First-principles data

r²SCAN gives Ba<sub>2</sub>BC<sub>3</sub>N<sub>3</sub> (P-1) a mass per unit volume of 4.15 g/cm^3, a formation energy with respect to competing phases of 241 meV/atom and an E<sub>coh</sub> per atom of 5.86 eV/atom. r²SCAN predicts that VIr<sub>2</sub>Be (Fm-3m) has a formation energy from the elements of -0.55 eV/atom. r²SCAN gives KNaGa<sub>2</sub>H<sub>6</sub> (P-31c) a formation energy from the elements of -0.21 eV/atom. a relaxation time of 10 fs in r2SCAN with spin-orbit coupling predicts that CsSn (P4<sub>2</sub>/nmc) (temperature: 300, doping: 20) has a power factor S²σ at optimal electron doping at 300 K for a relaxation time of 10 fs of 16.2 μW/(cm K²) and a p-type power factor maximised over carrier concentration at 300 K for a 10 fs scattering time of 9.1 μW/(cm K²). r2SCAN+rVV10 predicts that PbCdIn<sub>2</sub>Te<sub>4</sub> (C2) has a magnetization M of 0.00 μB/atom. HSE06 predicts that KCrBr<sub>3</sub> (Pnma) has a calculated electronic band gap of 2.43 eV. PBE gives Na<sub>4</sub>SiO<sub>4</sub> (P-42<sub>1</sub>c) a calculated minimum direct energy gap of 3.14 eV. r2SCAN, at 300 K with vibrations gives TlUO<sub>3</sub> (Pm-3m) an equilibrium volume at 300 K (r2SCAN + phonons) of 16.36 Å3/atom. r²SCAN gives TaCo<sub>2</sub>B<sub>4</sub> (P-4m2) a modulus of rigidity of 199 GPa and an E of 493 GPa. r²SCAN gives Zr2Co3Si (P63/mmc) a mass per unit volume of 7.87 g/cm^3, a formation energy with respect to competing phases of 48 meV/atom, an E<sub>coh</sub> per atom of 5.52 eV/atom and a density of states at the Fermi level of 0.75 per eV per atom. r2SCAN+rVV10 gives SBr3Cl (I-43m) a mass per unit volume of 3.66 g/cm^3 and an E<sub>coh</sub> per atom of 1.82 eV/atom. r2SCAN+U predicts that LiTl<sub>2</sub>MoF<sub>6</sub> (Fm-3m) (remark: the magnetic order is undecided) has a largest site-resolved magnetic moment of 1.76 μ_B, a μ_0M_s of 0.24 T and an energetic preference for ferromagnetism over the lowest-lying alternative ordering of 0.0 meV per magnetic atom. r2SCAN+rVV10 predicts that CsHgCl<sub>3</sub> (P3<sub>1</sub>21) has a bulk modulus B<sub>0</sub> of 17 GPa. In experiments on RuP4 (P-1), the volume is 15.44 Å³/atom (diffraction). PBE predicts that alpha-RuP4 (P21/c) has a volume of 15.7 Å3/atom. r²SCAN gives FeTe (P4<sub>2</sub>/mmc) a formation energy from the elements of 0.34 eV/atom. When BaMn2Ge2 (I4/mmm) is measured, the ordered moment is 3.6 μB (for Mn, 2 K, neutron diffraction). PBE gives BaMn2Ge2 (I4/mmm) a largest site-resolved magnetic moment of 3.17 μ_B, a μ_0M_s of 0.00 T, a Fermi-level spin polarization magnitude of 0.0 % and an energetic preference for ferromagnetism over the lowest-lying alternative ordering of -79 meV per magnetic atom. r²SCAN predicts that CoPd<sub>8</sub> (I4/mmm) has a formation energy from the elements of -0.02 eV/atom. r2SCAN+D4 gives I<sub>3</sub>Cl (P-1) a mass per unit volume of 4.35 g/cm^3. r²SCAN predicts that YOBr (P4/nmm) has a mass per unit volume of 4.85 g/cm^3, a formation energy with respect to competing phases of -91 meV/atom and an E<sub>coh</sub> per atom of 6.00 eV/atom. r2SCAN+U predicts that NaMnBO<sub>3</sub> (C2/c) has a magnetization M of 0.00 μB/atom. r²SCAN predicts that KCuMn<sub>3</sub>S<sub>4</sub> (Cmme) has a magnetization M of 0.00 μB/atom. r2SCAN+rVV10 gives Cs<sub>5</sub>CuAs<sub>2</sub> (R-3m) a magnetization M of 0.00 μB/atom. r2SCAN+U predicts that NbVO<sub>4</sub> (I4<sub>1</sub>md) has a largest site-resolved magnetic moment of 1.52 μ_B, a μ_0M_s of 0.35 T and an energetic preference for ferromagnetism over the lowest-lying alternative ordering of 6.1 meV per magnetic atom. HSE06 predicts that BaSr<sub>5</sub>O<sub>6</sub> (P4/mmm) has a calculated electronic band gap of 3.64 eV. r²SCAN predicts that Ba<sub>2</sub>NiTaO<sub>6</sub> (Fm-3m) has a calculated electronic band gap of 0.00 eV. PBE predicts that BaZnSb<sub>2</sub> (I4/mmm) has a formation energy from the elements of -0.62 eV/atom. r2SCAN+rVV10 predicts that CsFeSnS3 (Fmm2) has a formation energy from the elements of -0.86 eV/atom. r2SCAN+rVV10 gives Ta<sub>3</sub>Ni<sub>5</sub>Ga<sub>6</sub> (P3m1) (spin-unpolarized) a mass per unit volume of 10.12 g/cm^3, an E<sub>coh</sub> per atom of 5.20 eV/atom and a density of states at the Fermi level of 0.145 per eV per atom. r²SCAN gives Pd4Pt3Cu4 (C2/m) a formation energy from the elements of -0.12 eV/atom. r2SCAN+rVV10 gives K3La5As6 (R3) a formation energy from the elements of -1.28 eV/atom. r²SCAN predicts that CrBS<sub>3</sub> (R-3c) has a largest site-resolved magnetic moment of 2.67 μ_B, a μ_0M_s of 0.00 T and an energetic preference for ferromagnetism over the lowest-lying alternative ordering of -35 meV per magnetic atom. PBEsol gives Li2MnS2 (I212121) a volume of 17.2 Å3/atom.